Calculated properties

* Zn4SSeTe2 (P3m1): DFT-PBEsol electron effective mass 0.11 m0
* (110) tetragonal SrCaPCl surface (P4/mmm), 15.2 Å film: rSCAN (remark: doubtful: it includes the strain energy of another functional's geometry) surface energy γ 0.33 J/m²
* InGaSe2 (P63mc), P substituting for Se (next to 3 Ga), under -1.5% of biaxial strain in the (0001) plane, 6.25% P: DFT (LDA) (remark: doubtful) total spin magnetic moment of the cell 0.001 μ_B, maximum local spin moment 0.000 μ_B
* triclinic GaAl<sub>2</sub>AsSb<sub>2</sub> (P1), Ga<sub>i</sub><sup>×</sup> center, 24-atom cell, from the pure elements: DFT-PBE (remark: doubtful) energy of formation 1.44 eV
* tetragonal TaMoCo<sub>6</sub> (P4/mmm), Re<sub>Mo</sub> center, 1 in 4: DFT-PBE lattice parameter along the a axis 3.610 Å, unit cell dimension c 7.215 Å, average distance from the impurity site to the 12 nearest atoms 2.513 Å, ΔV/V (per-atom volumes) -0.095 %
* IrO2 (P42/mnm), (001) surface, 6.3 Å film: DFT-PBEsol nearest-neighbor distance averaged over all atoms 1.898 Å, distance between the top and bottom atomic planes of the slab 4.791 Å, shortest nearest-neighbor distance 1.875 Å
* orthorhombic C (Fmmm), P<sub>C</sub> center, 1 in 48: rVV10 (remark: doubtful: the cells may differ in a second way, such as a distortion that only some of them made, so their differences needn't come from the stated change) substitutional energy 3.54 eV
* (11-20) rhombohedral Cd<sub>2</sub>SSe surface (R-3m), 5.9 Å film: DFT-PBEsol surface energy γ 0.74 J/m²
* monoclinic Nb<sub>5</sub>Se<sub>2</sub>S<sub>2</sub> (C2/m): DFT-PBEsol mean density of states in a window of roughly ±0.2 eV centred on E<sub>F</sub> 0.531 states/eV per atom
* In2GaSb3 (P3m1), (11-20) surface, 4.5 Å film: DFT-r2SCAN conduction band minimum below the vacuum level 3.73 eV
* (010) orthorhombic VCoSi surface (Pnma), 3.6 Å film: PET-OMat-S (machine-learned potential) surface energy γ 2.46 J/m²
* (110) tetragonal TaTe<sub>4</sub> surface (P4/mcc), 13.8 Å film: HSEsol calculated bandgap 0.00 eV [experiment: bulk TaTe4 (P4/mcc): band gap 0 eV (metallic, no gap)]
* monoclinic Sn<sub>4</sub>S<sub>5</sub>Se<sub>3</sub> (Pm), freestanding sheet, 2 layers: PBE+D3(BJ) (remark: doubtful) conduction band minimum below the vacuum level 5.16 eV
* CsCl-type RuAl: revPBE mean density of states in a window of roughly ±0.2 eV centred on E<sub>F</sub> 0.773 states/eV per atom, average electron speed at the Fermi level 5.658 10⁵ m/s
* SrMn2P2 (P-3m1), (11-20) surface, 5.7 Å film: DFT-r2SCAN work function 3.02 eV
* WMoTe<sub>2</sub>S<sub>2</sub>, freestanding sheet: LAK (remark: doubtful: it includes the strain energy of another functional's geometry) formation enthalpy -0.47 eV/atom
* BN, Se<sub>N</sub> center in a sheet, 1 in 16: DFT-PBE calculated widest band gap in the vicinity of the Fermi level 2.713 eV, calculated electronic gap between occupied and empty levels 0.509 eV
* monoclinic AlSe (C2/m), freestanding sheet, 2 layers: rev-vdW-DF2 electron effective mass 0.38 m0
* AgAs2CuS2 (Pmn2_1, No. 31): SevenNet-l3i5 (machine-learned potential) formation enthalpy -0.12 eV/atom
* rhombohedral Sr<sub>2</sub>NCl (R-3m), Cu<sub>Sr</sub> center, 1 in 14: DFT-PBE substitutional energy 3.10 eV
* rhombohedral GaAlN<sub>2</sub> (R-3m): PET-OMAD-S (machine-learned potential) formation enthalpy -0.77 eV/atom
* tetragonal Mg<sub>3</sub>ZnS<sub>4</sub> (P4/mmm): DFT (LDA) formation enthalpy -1.35 eV/atom
* monoclinic CuAl<sub>5</sub> (P2/m): PET-MAD-S 1.6 (machine-learned potential) atomic volume 15.0 Å³ per atom
* rhombohedral CdMg<sub>4</sub>SeTe<sub>4</sub> (R-3m), Sb<sub>Te</sub> center (next to 3 Cd and 3 Mg), 1 in 12: DFT-r2SCAN mean density of states in a window of roughly ±0.4 eV centred on E<sub>F</sub> 0.168 states/eV per atom